| Crystal | Symmetry | Method | Formation energy [eV/atom] | measured |
|---|---|---|---|---|
| As4 Ga4 Si1 | P31m, #157 | r²SCAN | -0.36 | - |
| Al5 Ga1 Sc2 | Pmmm, #47 | r²SCAN | -0.49 | - |
| B7 N5 O3 | R3m, #160 | r²SCAN | -1.58 | - |
| Hf2 N4 Zr1 | Cmcm, #63 | HSE | -1.71 | - |
| MgHf2RhPt2Sb3 | P3m1 | r²SCAN | -0.97 | - |
| Al1 Na1 Si5 | Cmc2$_1$, #36 | r2SCAN+rVV10 | 0.00 | - |
| As1 Co3 Ge2 Mn3 | P$\bar{6}$2m, #189 | r²SCAN | -0.24 | - |
| yttrium orthosilicate | Pnma, #62 | r²SCAN | -3.58 | Y2SiO5 (C2/c): formation enthalpy -2868 kJ/mol (high-temperature drop solution calorimetry) |
| B3 Re4 W2 | Ima2, #46 | r2SCAN+rVV10 | -0.25 | - |
| S5 Se1 Zr3 | P31m, #157 | r2SCAN+rVV10 | -1.76 | - |
| KTmS2 | R-3m | r2SCAN+rVV10 | -2.21 | - |
| WZ indium phosphide | - | r2SCAN+rVV10 | -0.35 | InP (F-43m): formation enthalpy -88.7 kJ/mol (298 K) |
| K2 Ni1 Zn6 | P321, #150 | r²SCAN | -0.07 | - |
| N1 O12 Si3 Y5 | P2$_1$/m, #11 | r²SCAN | -3.45 | - |
| Nb4 Zn2 Zr3 | I4/mmm, #139 | r²SCAN | -0.13 | - |
| Cs1 Se2 V1 | C2/c, #15 | r²SCAN | -1.18 | - |
| Fe2 Mn5 | Cmmm, #65 | r²SCAN | 0.08 | - |
| tantalum pentoxide | C2/m, #12 | HSE | -2.94 | Ta2O5 (phase not stated): formation enthalpy -488.8 kcal/mol (298 K, combustion calorimetry) |
| B2 Ba2 Hg1 O6 | C2/c, #15 | r²SCAN | -2.47 | - |
| O12 Th1 V4 | Pbcn, #60 | r²SCAN | -2.80 | - |
| Ag1 La1 O2 | R$\bar{3}$m, #166 | r²SCAN | -2.37 | - |
| Ge3 S1 Se2 | C2/m, #12 | r2SCAN+rVV10 | -0.16 | - |
| Al1 Re1 Si1 | I4mm, #107 | r²SCAN | -0.50 | - |
| Al1 Na2 O5 Ta1 | Cc, #9 | r²SCAN | -2.84 | - |
| Cd1 I1 | P$\bar{3}$m1, #164 | r2SCAN+rVV10 | -0.48 | - |
| Cu4 Te3 | Pmmn, #59 | r²SCAN | -0.08 | - |
| Be1 Mo2 O4 | Ima2, #46 | r2SCAN+U | -2.13 | - |
| beta-NaFeO2-type magnesium tin nitride | - | r²SCAN | -0.50 | - |
| MgGa(CN2)N | P3m1 | r2SCANh | -0.52 | - |
| Be1 Ge4 Ni7 | Pm, #6 | r²SCAN | -0.21 | - |
| B6 Fe4 O13 | Cc, #9 | r2SCAN+U | -2.20 | - |
| Nb1 S1 Ti1 | P4/nmm, #129 | rev-vdW-DF2 | -0.97 | - |